Simulation summary

Calculations on infinite-layer barium cuprate with r2SCAN+D3(BJ) yield a density of states within about 0.2 eV of the Fermi level of 0.177 states/eV per atom and a mean Fermi velocity of 6.869 10⁵ m/s.

Calculations on lithium aluminum selenide [I-42d] with TASK yield a theoretical band gap of 4.68 eV. Experiment gives LiAlSe2 (Pna21) a band gap of 3.6 eV (powder, optical band gap).

With DFT (r2SCAN), we obtain for dicobalt nitride [Pnnm] (under biaxial strain of +2.4% in the (001) plane, other dimensions fixed) a mean distance to the nearest neighbour of 1.894 Å, a shortest distance from Co to its first shell of neighbours of 1.894 Å and a longest distance from Co to its first shell of neighbours of 1.907 Å.

With DFT (r2SCAN), we obtain for Ti₂MoAlN₂ [Imm2] a formation energy of -0.91 eV per atom.